DFT results

When HfV8Mo2W (space group P3m1) is calculated with TM, the density of states within about 0.4 eV of the Fermi level is 0.769 states/eV per atom.
We ran PBEsol+SOC on SrIrRhO6 (space group P312) and found that its density of states within about 0.4 eV of the Fermi level is 0.678 states/eV per atom and its largest spin moment on one atom is 0.040 μB.
Measurements on CrPt3 (Pm-3m) find an ordered moment of 2.88 μB (for Cr, polarized neutron diffraction). When CrPt3 (space group I4/mmm) is calculated with HSE06 hybrid DFT, the density of states within about 0.4 eV of the Fermi level is 0.743 states/eV per atom and the largest spin moment on one atom is 3.431 μB.
When Pt<sub>3</sub>Cu<sub>2</sub> (space group P4/m) is calculated with TM, the density of states within about 0.4 eV of the Fermi level is 0.917 states/eV per atom.
We ran r2SCAN meta-GGA on Cr substituting for Fe (site 3 of 4) in Mn3Fe4 (space group R3m) (6.25% Cr) (remark: not the ground state; doubtful) and found that its density of states within about 0.4 eV of the Fermi level is 0.872 states/eV per atom, its spin polarisation near the Fermi level is -58.29 %, its net spin moment of the cell is 82.32 μB and its largest spin moment on one atom is 3.732 μB.
We ran r2SCAN meta-GGA on neutral rhodium on the vanadium site in V<sub>2</sub>Rh<sub>9</sub>Al (space group P4/mmm) (calculated in a cell of 48 atoms) and found that its density of states within about 0.4 eV of the Fermi level is 0.812 states/eV per atom.
We ran DFT (PBEsol) on a neutral platinum monovacancy (5-fold site) in Y<sub>2</sub>CrPt<sub>3</sub>Si<sub>4</sub> (space group P-4m2) (calculated in a cell of 30 atoms) and found that its density of states within about 0.4 eV of the Fermi level is 0.423 states/eV per atom, its spin polarisation near the Fermi level is -2.12 %, its net spin moment of the cell is 6.259 μB and its largest spin moment on one atom is 2.113 μB.
When zirconium-site hafnium (15-fold site) in Zr<sub>3</sub>IrN (space group Cmcm) (1 in every 18 substituted) is calculated with r2SCAN+SOC, the density of states within about 0.4 eV of the Fermi level is 0.528 states/eV per atom.
We ran mBEEF on zirconium-site hafnium in ZrNb<sub>2</sub>CN<sub>2</sub> (space group P-3m1) (1 in every 4 substituted) and found that its density of states within about 0.4 eV of the Fermi level is 0.372 states/eV per atom.
When Hf3Zr6Ti3Fe2Se4 (space group P31m) is calculated with AM05, the density of states within about 0.4 eV of the Fermi level is 0.832 states/eV per atom.
We ran DFT-LDA on SrCaAu4Al2 (space group C2/m) and found that its density of states within about 0.4 eV of the Fermi level is 0.431 states/eV per atom.
When neutral iridium on the tin site (4-fold site) in Sr<sub>2</sub>Ir<sub>4</sub>ZnSn<sub>3</sub> (space group P-4m2) (calculated in a cell of 30 atoms) is calculated with BEEF-vdW, the density of states within about 0.4 eV of the Fermi level is 0.494 states/eV per atom.
We ran DFT (PBEsol) on Pd<sub>3</sub>Au<sub>2</sub>Al (space group Cmmm) and found that its density of states within about 0.4 eV of the Fermi level is 0.303 states/eV per atom.
We ran optPBE-vdW on Sc substituting for Ta in C15 TaV2 (space group Fd-3m) (1 in 8) and found that its density of states within about 0.4 eV of the Fermi level is 1.516 states/eV per atom.
When a neutral Bi vacancy (site 1 of 3) in Y4SbBi3 (space group P2/c) (32-atom cell) is calculated with DFT (PBEsol) (remark: doubtful: the average over energy may be far from the value at the Fermi level itself, and can even change the other way), the density of states within about 0.4 eV of the Fermi level is 0.274 states/eV per atom.
When aluminum-site arsenic in CsCl-type CoAl (25% As substitution) is calculated with r2SCAN meta-GGA, the density of states within about 0.4 eV of the Fermi level is 0.271 states/eV per atom, the spin polarisation near the Fermi level is 41.65 %, the net spin moment of the cell is 2.588 μB and the largest spin moment on one atom is 0.754 μB.